Calculations on Ba2CaSnSe2S2 (P2/m) with TPSS yield a calculated bandgap energy of 1.60 eV.

With HSE06, we obtain for AuCuHfIn (#216) (cell parameters taken from HfPdCuIn) a calculated bandgap energy of 0.00 eV.

With r²SCAN, we obtain for I5KLi3Tl (#8) a calculated bandgap energy of 4.09 eV.

With HSE06, we obtain for HfIn3Nb2Ti6 (#65) (+2.4% biaxial strain parallel to (001), zero out-of-plane strain) a calculated bandgap energy of 0.00 eV.

With LDA (VWN)+SOC, we obtain for MgTi2W (#123) a calculated bandgap energy of 0.00 eV.

Calculations on manganese monogermanide (#191) (cell parameters taken from MnSn) with HISS yield a calculated bandgap energy of 0.00 eV. As measured, unstrained MnGe (P213) has a band gap of 0 eV (a metal, no gap).

Calculations on calcium monotelluride (#194) (+0.5% strain applied along the [1-100] axis) with r²SCAN yield a calculated bandgap energy of 2.05 eV. In experiments on unstrained CaTe (Fm-3m), the optical gap is 4.1 eV.

Calculations on Cl4Cs2I2Te (#139) with GGA-PBEsol yield a calculated bandgap energy of 1.67 eV.